First-principles data

| formula | space group | case | theory | result | experiment |
|---|---|---|---|---|---|
| cubic HfZr$_{3}$ | Pm$\bar{3}$m | - | PET-OMat-S (machine-learned potential) | formation energy 0.05 eV per atom | - |
| LaLuY2O6 | Pm | - | WC | electron effective mass 1.16 electron masses | - |
| tetragonal V$_{2}$LaKO$_{6}$ | P4/mmm | - | DFT (PBE) | formation energy -2.63 eV per atom | - |
| Sn | Ia-3 | - | PET-MAD-S 1.6 (machine-learned potential) | volume 32.2 Å³ per atom | Sn (I41/amd): volume 27.06 Å³/atom (298 K, diffraction) |
| rhombohedral In$_{5}$P$_{2}$As$_{3}$ | R3m | - | GFN1-xTB (tight binding) | volume 27.4 Å³ per atom | - |
| TlInSeTe | Ima2 | -1% biaxial strain in the (010) plane | DFT (PBE) | calculated band gap 0.35 eV | - |
| moissanite-6H (SiC) | - | +2% biaxial strain parallel to (0001), zero out-of-plane strain | DFT (PBEsol) | mean distance to the nearest neighbour 1.900 Å; shortest distance from C to its first shell of neighbours 1.898 Å; longest distance from C to its first shell of neighbours 1.918 Å | - |
| 1T-SnSe$_{2}$ | P$\bar{3}$m1 | +1% [11$\bar{2}$0] uniaxial strain | PBE+D3(BJ) | lattice constant a 3.844 Å; lattice constant c 5.989 Å; density 5.957 g/cm³; mean distance to the nearest neighbour 2.727 Å; shortest distance from Se to its first shell of neighbours 2.727 Å; longest distance from Se to its first shell of neighbours 2.739 Å | unstrained SnSe2 (CdI2-type layered, P-3m1): a = 3.83 Å (single crystal, HRTEM); unstrained SnSe2 (trigonal, P-3m1): density 6.01 g/cm³ |